Compound	Space group	System	Theory	Remark	Result	measured
Mn4ZnN3	P63/mmc, No. 194	-	DFT-PBEsol	-	lattice parameter a 2.815 angstrom; c-axis lattice parameter 21.89 angstrom	-
MnFeCo2Ni4	P4/mmm, No. 123	substitutional silver impurity at the cobalt site (next to 4 Mn and 8 Ni), 1 in every 8 substituted	DFT-r2SCAN	doubtful: the run may have ended in a false, metastable or unconverged electronic or spin state	lattice parameter a 3.564 angstrom; c-axis lattice parameter 7.113 angstrom; relative variation of the volume per atom 1.512 %	-
Ti3Hf2C2N3	R-3m, No. 166	substitutional tungsten impurity at the hafnium site, 1 in every 8 substituted	DFT-r2SCAN	-	lattice parameter a 3.107 angstrom; c-axis lattice parameter 37.92 angstrom; avg. dopant–NN distance (6 neighbors) 2.210 angstrom; relative variation of the volume per atom -0.916 %	-
Zr2Si2TeSe	P4mm, No. 99	substitutional sulfur impurity at the selenium site, with 25% sulfur	DFT-r2SCAN	-	lattice parameter a 3.623 angstrom; c-axis lattice parameter 9.431 angstrom; avg. dopant–NN distance (4 neighbors) 2.680 angstrom; relative variation of the volume per atom -1.317 %	-
monoclinic KO3Cl	-	-	DFT-PBEsol	-	lattice parameter a 4.626 angstrom; cell length b 5.597 angstrom; c-axis lattice parameter 7.047 angstrom; theoretical density 2.360 g/cm^3; mean nearest-neighbour distance 1.757 angstrom; β (conventional cell) 109.0 °	a = 4.657, b = 5.591, c = 7.099 Å (single crystal, single-crystal X-ray diffraction, on the paper's own axes), density = 2.32 g/cm³ (monoclinic)
Al4P3As	I-42m	Ge substituting for Al, 1 in 16	DFT-r2SCAN	-	lattice parameter a 5.538 angstrom; c-axis lattice parameter 11.00 angstrom; avg. dopant–NN distance (4 neighbors) 2.437 angstrom; relative variation of the volume per atom 0.168 %	-
BaZrO3	I4/mcm, No. 140	substitutional bismuth impurity at the zirconium site, 1 in every 8 substituted	DFT-r2SCAN	-	lattice parameter a 5.964 angstrom; c-axis lattice parameter 8.477 angstrom; avg. dopant–NN distance (6 neighbors) 2.200 angstrom; relative variation of the volume per atom 1.390 %	-
Ta2MoGa	P4/mmm, No. 123	-	DFT-r2SCAN	-	lattice parameter a 3.340 angstrom; c-axis lattice parameter 5.924 angstrom; theoretical density 13.26 g/cm^3; mean nearest-neighbour distance 2.786 angstrom; shortest nearest-neighbor distance 2.784 angstrom	-